Computed values

[SevenNet-l3i5 (machine-learned potential)] Mg3PAs [Pmm2], -3% (010) biaxial strain: volume per atom = 22.3 Å³/atom
[GGA-PBEsol] SrBi [Cmcm], under an applied pressure of 1.5 GPa: volume per atom = 34.3 Å³/atom
[GGA-PBEsol] Pb2HfSnO6 [P4/mmm]: volume per atom = 13.7 Å³/atom
[DFT-LDA] Ta2O5 [I4/mmm]: volume per atom = 18.6 Å³/atom [experimental value: Ta2O5 (Pmmm): volume 12.73 Å³/atom (diffraction)]
[MACE-MPA-0 (machine-learned potential)] Sc2InGaO6 [R3], uniaxially strained by -2.25% along [11-20]: volume per atom = 11.7 Å³/atom
[CHGNet 0.3.0 (machine-learned potential)] Al5GaAs4Sb2 [P1]: volume per atom = 25.4 Å³/atom
[PET-OMat-S (machine-learned potential)] CrNbS4 [Cmmm], -2.25% (001) biaxial strain: volume per atom = 18.8 Å³/atom
[EAM (force field)] MoPt [Pm-3m]: volume per atom = 15.9 Å³/atom
[DFT-LDA] In3GaTe2Se2 [F222], at 3 GPa: volume per atom = 24.8 Å³/atom
[GGA-PBEsol] Ta3CN2 [P-3m1]: volume per atom = 10.9 Å³/atom
[GGA-PBEsol] Co4C2AsCl [P-6m2]: volume per atom = 10.6 Å³/atom
[PET-OMAD-S (machine-learned potential)] SnSe (tin selenide) [Pnma]: volume per atom = 25.6 Å³/atom [experimental value: SnSe (Fm-3m): volume 27.27 Å³/atom (diffraction)]
[GGA-PBEsol] B1 iron(II) oxide, uniaxially strained by +4.5% along [111]: volume per atom = 9.6 Å³/atom [experimental value: unstrained FeO (Fm-3m): volume 10.12 Å³/atom (298 K, diffraction)]
[PBE+D3(BJ)] ordered SnS1.25Se0.75 [P3m1], -1% (0001) biaxial strain: volume per atom = 23.5 Å³/atom
[GGA-PBE] TaNbCN [Pm]: volume per atom = 13.7 Å³/atom
[GGA-PBE] In3Ag5O4 [C2/m]: volume per atom = 20.4 Å³/atom
[GGA-PBE] Sn4Ge3Si5 [Cm], under an applied pressure of 2 GPa: volume per atom = 26.9 Å³/atom
[DFT-LDA] Cs2AuTlI6 [P4/mmm], under an applied pressure of 4 GPa: volume per atom = 35.3 Å³/atom
[GGA-PBE] ordered Sn0.25Si0.25Ge0.5 [P-4m2]: volume per atom = 25.7 Å³/atom
[PET-MAD-S 1.6 (machine-learned potential)] Pb2MgS3 [P-3m1]: volume per atom = 23.6 Å³/atom
[r²SCAN] TaNbO5 [I4mm]: volume per atom = 18.9 Å³/atom
[GGA-PBE] TaNbRu5Pt [Pmm2], -2% biaxial strain in the (001) plane: volume per atom = 14.6 Å³/atom
[MACE-MPA-0 (machine-learned potential)] Pt2MnGa [Fm-3m]: volume per atom = 15.1 Å³/atom
[GFN1-xTB (tight binding)] 4H-Ge [P63/mmc]: volume per atom = 24.4 Å³/atom [experimental value: Ge (Fd-3m): volume 22.63 Å³/atom (298 K, diffraction)]